Task: estimate the rigid-ion Morse (force field) result for tetragonal SnGeO4 [P-421m].
Answer: atomic volume 10.6 Å3/atom

Q: What does GGA-PBEsol give for B6As [R-3m]?
A: The atomic volume is 9.2 Å3/atom.

In the lab, PbSe (Fm-3m) shows a volume of 28.45 Å³/atom (120 K, diffraction).
Q: What does rSCAN give for rock-salt PbSe [Fm-3m]?
A: The atomic volume is 29.3 Å3/atom.

Task: estimate the GGA-PBEsol result for monoclinic Mg2ZnO3 [C2/m].
Answer: atomic volume 9.5 Å3/atom

Experiment gives Cu (Fm-3m) a volume of 11.83 Å³/atom (diffraction).
Q: What does GGA-PBEsol give for Cu [Fm-3m]?
A: The atomic volume is 11.3 Å3/atom.

Task: estimate the GGA-PBEsol result for ScGaO3 [Cm].
Answer: atomic volume 11.2 Å3/atom

Q: What does rigid-ion Morse (force field) give for trigonal TiSn3O8 [P3m1]?
A: The atomic volume is 27.5 Å3/atom.

Task: estimate the PET-OMat-S+D3(BJ) (machine-learned potential) result for In3Al3Sb2PAs3 [P31m].
Answer: atomic volume 27.0 Å3/atom